Computed values

MnVSe2 (space group P4/mmm, No. 123); r²SCAN; volume per atom: 19.4 Å³/atom
KAuSe (space group Cmcm, No. 63); GGA-PBE; volume per atom: 32.5 Å³/atom; vs experiment: volume = 29.27 Å³/atom (diffraction)
TmNiBeSi (space group Cmc21, No. 36); GGA-PBE; volume per atom: 14.9 Å³/atom
BaRh2Sb2 (space group I4/mmm, No. 139); r²SCAN; volume per atom: 25.0 Å³/atom
Ba2InBSe5 (space group Pm, No. 6); r²SCAN; volume per atom: 30.3 Å³/atom
RbCrO2 (space group R-3m); r²SCAN; volume per atom: 13.0 Å³/atom
C14 Laves phase ThTc2; r²SCAN; volume per atom: 19.3 Å³/atom
SrV2O6 (space group C2/m); r²SCAN; volume per atom: 15.4 Å³/atom; vs experiment: SrV2O6 (Pnma): volume = 12.49 Å³/atom (diffraction)